crystal	symmetry	case	theory	remark	result	experimental value
Al₃Si (111) surface	Pm-3m, no. 221	-	r2SCAN meta-GGA	-	work function Φ 4.1 eV	-
Li₄BiInO₆	P2/c, no. 13	-	r2SCAN meta-GGA	-	cell volume per atom 10 A^3/atom	-
YAg4Sn3Te8	R-3m	(10-11) surface	r2SCAN meta-GGA	perhaps lowered by a distortion	specific surface energy 0.3 J/m^2	-
PrFeB₄	Pbam, no. 55	-	r2SCAN meta-GGA	-	formation energy -0.4 eV per atom	-
Cu₂TiCl₆	P-1, no. 2	-	r2SCAN+rVV10	-	magnetic moment per atom 0.0 Bohr magnetons per atom	-
MgAgSb	F-43m	-	r2SCAN+rVV10	-	formation energy -0.3 eV per atom	-
CO2	Pa-3	-	r2SCAN+rVV10	-	crystal density 1.81 g/cm^3; energy relative to the most stable decomposition products -217 meV/atom; cohesive energy Ec 5.85 eV per atom	density = 1.53 g/cm³ (solid, 194 K)
CsPrRu₄SiAs₃	P4mm, no. 99	-	r2SCAN meta-GGA	-	bulk elastic modulus 71 GPa	-
Nb₂Ga₂GeSi (001) surface	Amm2, no. 38	-	r2SCAN meta-GGA	-	specific surface energy 1.4 J/m^2	-
lutetium pyrogermanate (Lu₂Ge₂O₇)	C2/m, no. 12	-	r2SCAN meta-GGA	-	modulus of elasticity in shear 56 GPa; Young's modulus 148 GPa	-
Fe3SnGe2	P6/mmm	-	DFT (PBEsol)	-	theoretical Eg 0.0 eV	-
Cs₂Rb₂Ge₂Ta₂Si₂O₁₅	C2, no. 5	-	r2SCAN meta-GGA	-	cell volume per atom 17 A^3/atom	-
AgSc₁₅O₁₆(SeO₃)₈	P1, no. 1	-	HSE06 hybrid DFT	-	theoretical Eg 2.1 eV	-
Be₄TeSe₃	I-42m, no. 121	-	r2SCAN meta-GGA	-	bulk elastic modulus 73 GPa	-
alpha-PbO2-type germania	-	-	r2SCAN meta-GGA	-	theoretical Eg 2.7 eV	GeO2 (amorphous): optical gap = 5.6 eV (absorption edge, fused glass)
TlCu₅S₃	Cmcm, no. 63	-	r2SCAN meta-GGA	-	crystal density 6.29 g/cm^3; energy relative to the most stable decomposition products 18 meV/atom; cohesive energy Ec 3.63 eV per atom	-
TaVNiPt5	P4/mmm	-	r2SCAN meta-GGA	-	crystal density 17.80 g/cm^3; cohesive energy Ec 6.30 eV per atom; DOS at EF 0.303 per eV per atom	-
Hf₃SnO₇	P2₁/c, no. 14	-	r2SCAN meta-GGA	-	bulk elastic modulus 92 GPa	-
W₃MoS₈	P-6m2, no. 187	-	HSE06 hybrid DFT	-	theoretical Eg 1.3 eV	Mo0.25W0.75S2 (alloy, P63/mmc): band gap = 2.27 eV (1 layer, 300 K, scanning tunnelling spectroscopy)
GaB26As27	I-4m2	-	HSE06 hybrid DFT	-	theoretical Eg 1.1 eV	-
MoO3	P2/c	-	r2SCAN meta-GGA	-	cell volume per atom 14 A^3/atom	MoO3 (Pnma): volume = 12.69 Å³/atom (diffraction)
TiV₄O₁₂	P2₁3, no. 198	-	r2SCAN meta-GGA	-	modulus of elasticity in shear 31 GPa; Young's modulus 80 GPa	-
chalcopyrite BeSiN2	I-42d	-	HSE06+D3	-	magnetic moment per atom 0.0 Bohr magnetons per atom	-
Sc₈C₅F₃	P-4m2, no. 115	-	DFT (PBEsol)	-	theoretical Eg 0.0 eV	-